DFT results

GFN1-xTB (tight binding) gives monoclinic IrNi3Si4 in No. 6 (+1.5% biaxial strain in the (010) plane) (remark: doubtful: it relaxed to a cell whose proportions differ from the given one's by over 8%) an energy relative to the unstrained cell of 2.521 meV/atom and a mean in-plane stress, positive in tension of 1.978 GPa.
PET-OMat-S (machine-learned potential) predicts that trigonal Ta3Mo3C4 in No. 156 (+1.6% biaxial strain in the (0001) plane) has an energy relative to the unstrained cell of 8.926 meV/atom and a mean in-plane stress, positive in tension of 7.107 GPa.
PBE predicts that trigonal Cd4Hg2STe5 in No. 156 (-1% uniaxial strain along [0001]) has a mean transverse strain of 0.289 %.
r²SCAN gives orthorhombic YSc4InN6 in No. 38 (+1.2% biaxial strain in the (001) plane) a longest distance from In to its first shell of neighbours of 2.337 Å and a strain normal to the (001) plane of -1.415 %.
optB88-vdW predicts that trigonal ordered GeS1.5Se0.5 in No. 156 has a volume of 21.2 Å³ per atom.
PBEsol gives CuPt-ordered In0.5Al0.5P in No. 160 a lattice constant a of 4.010 Å, a lattice constant c of 19.66 Å, a density of 3.708 g/cm³, a mean distance to the nearest neighbour of 2.408 Å, a shortest distance from In to its first shell of neighbours of 2.500 Å and a longest distance from In to its first shell of neighbours of 2.546 Å.
rigid-ion Morse (force field) predicts that monoclinic GeSi2O6 in No. 5 (-2% uniaxial strain along [001]) has a lowest optical phonon at the zone centre (negative if imaginary) of 136.7 cm⁻¹.
MACE-MPA-0 (machine-learned potential) predicts that rhombohedral Ag2Cu3Cl4Br in No. 160 has a formation energy of -0.47 eV per atom.
r²SCAN predicts that Na3Bi2 in C2/c (-1.2% uniaxial strain along [100]) (remark: doubtful) has a density of states within about 0.2 eV of the Fermi level of 0.279 states/eV per atom.
r²SCAN predicts that Ag3As in Pmm2 has a density of states within about 0.2 eV of the Fermi level of 0.295 states/eV per atom and a mean Fermi velocity of 7.656 10⁵ m/s.
r²SCAN predicts that θ-CuGa2 (-1.5% biaxial strain in the (001) plane) has a volume of 15.0 Å³ per atom. Measurements on unstrained CuGa2 (P4/mmm) find a volume of 15.59 Å³/atom (diffraction).
PBE gives rhombohedral Li8VO6 in No. 148 (+2% biaxial strain in the (0001) plane) (remark: doubtful) a density of states within about 0.4 eV of the Fermi level of 0.234 states/eV per atom and a spin polarisation near the Fermi level of 99.31 %.